Formula & Space group & System & Functional & Remark & Result & lab value \\
\hline
CsI$_3$Pb & Pnma & - & PW91 & - & ΔE$_f$ -1.37 eV/atom & formation enthalpy -538.9 kJ/mol (solution calorimetry in DMSO) \\
LiNbO3-type MnO$_3$Ti & - & - & LDA & not the ground state & total magnetic moment per atom 1.00 μ_B/atom & - \\
B$_3$In$_3$Sc & R3m & - & PET-OMat-S (machine-learned potential) & - & mean atomic volume 21.2 Å³/atom & - \\
BaCO$_3$ & P6$_3$/mmc & - & LDA & - & ΔE (vs. Pnma phase) 80.40 meV atom⁻¹ & - \\
AgAs$_2$CuS$_2$ & Pmn2$_1$ & (010) plane strained biaxially by -3% & TPSS & - & DOS within ~0.4 eV of E$_F$ 0.070 states/eV per atom & - \\
Rh3Ag3Sb2 & P4mm & - & r²SCAN & doubtful: it includes the strain energy of another functional's geometry & ΔE$_f$ -0.04 eV/atom & - \\
Hf$_3$Ni$_4$ & R$\bar{3}$ & - & PET-OMat-S (machine-learned potential) & without LO-TO splitting & ω$_{max}$(Γ) 207 1/cm & - \\
Hf$_3$N$_8$Ti$_5$ & P2/m & (001) plane strained biaxially by +1% & r²SCAN & - & mean atomic volume 10.5 Å³/atom & - \\
Mo$_4$TaTiW$_2$ & R$\bar{3}$m & (0001) plane strained biaxially by -1% & EAM (force field) & - & E$_{strain}$ 4.385 meV atom⁻¹; mean biaxial stress (tension positive) -4.319 GPa & - \\
γ-Si3N4 & Fd-3m & - & PBE+D3 & - & calculated electronic band gap 3.29 eV & band gap 5.05 eV (γ, spinel) \\
MnCr2Te4 & C2/m & - & MACE-MPA-0 (machine-learned potential) & - & VRH shear modulus G 24.41 GPa; VRH Young's modulus 60.62 GPa & - \\
Cd$_4$SSe$_3$ & P4/mmm & - & PBEsol & - & DOS within ~0.2 eV of E$_F$ 0.238 states/eV per atom & - \\